DFT results

Task: estimate the DFT (r2SCAN) result for Cs2O2 [Cmce].
Answer: D<sub>calc</sub> 4.71 g/cm³, decomposition energy ΔE<sub>d</sub> (compound minus competing phases) 12 meV atom⁻¹ and cohesion energy 2.89 eV atom⁻¹
In experiments on Cs2O2 (Immm), the density is 4.74 g/cm³ (powder, X-ray density).

Task: estimate the hybrid DFT (HSE06) result for LaCoO3 [Pm].
Answer: E<sub>form</sub> -2.33 eV atom⁻¹
In the lab, LaCoO3 (R-3c) shows a formation enthalpy of -1232 kJ/mol (powder, 298.15 K, acid solution calorimetry).

Task: estimate the DFT-PBE result for intermetallic NpPdSn [P-62m].
Answer: cell volume per atom 22.6 A^3/atom

Task: estimate the r2SCAN+rVV10 result for NaNb(AsO<sub>4</sub>)<sub>2</sub> [C2/m].
Answer: K<sub>0</sub> 46 GPa